crystal & space group & system & method & remark & result & measured \\
\hline
layered lithium chromium oxide & - & - & PBE & - & maximum on-site magnetic moment 2.27 Bohr magnetons; net magnetization 0.00 T; energy by which FM order is favored over the best competing order -116 meV per magnetic atom & ordered moment 2.68 μB (for Cr, neutron diffraction) \\
Sm2Bi & Pnma & - & r2SCAN & 4f moments left out & magnetic moment per atom 0.36 μB/atom & - \\
CrCuRbF$_{6}$ & C2, No. 5 & - & r2SCAN & - & computed minimum direct energy gap 0.99 eV & - \\
Cs$_{5}$O$_{2}$F$_{5}$ & C2/m, No. 12 & - & HSE06+D3 & - & computed band gap 3.70 eV & - \\
Ti3PtB4 & Pmmm & - & PBE & - & crystal density 7.65 g/cm^3; energy relative to competing phases 34 meV/atom; cohesive energy E$_{c}$ 6.80 eV/atom; total density of states (TDOS) at E$_{F}$ 0.30 per eV per atom & - \\
Ni$_{3}$Li$_{5}$Si$_{4}$ & P$\bar{3}$m1, No. 164 & - & r2SCAN, harmonic & - & lowest Γ-point optical phonon frequency (r2SCAN, negative if imaginary) 102 1/cm; r2SCAN maximum zone-center phonon frequency without the nonanalytic correction 511 1/cm; r2SCAN frequency of the softest cell-doubling mode (imaginary shown as negative) 60 1/cm; largest-magnitude imaginary frequency in the r2SCAN phonon spectrum (shown as negative, 0 if none) 0 1/cm; ω$_{max}$ (r2SCAN) 516 1/cm; phonon DOS centroid (r2SCAN) 305 1/cm & - \\
LiFe(AsO4)Cl & P21/m & element: Li & r2SCAN+U & - & average binding energy of the Li atoms 5.32 eV/atom; average open-circuit voltage (OCV) for full lithium removal 5.32 V; Li-induced volumetric strain with respect to the empty framework 8.9 %; decomposition energy after full lithium extraction (negative if stable) 183 meV/atom; average voltage for complete lithium deintercalation 5.32 V & - \\
Cs$_{3}$P$_{7}$ & P4$_{1}$, No. 76 & - & r2SCAN, quasi-harmonic to first order & - & direction-averaged linear expansion coefficient α$_{L}$(300 K) computed with the r2SCAN functional 30.2 ppm/K; mode-averaged Grüneisen parameter at 300 K calculated with the r²SCAN functional 0.99; α$_{V}$ B$_{T}$ (300 K, r²SCAN) 1.03 MPa/K & - \\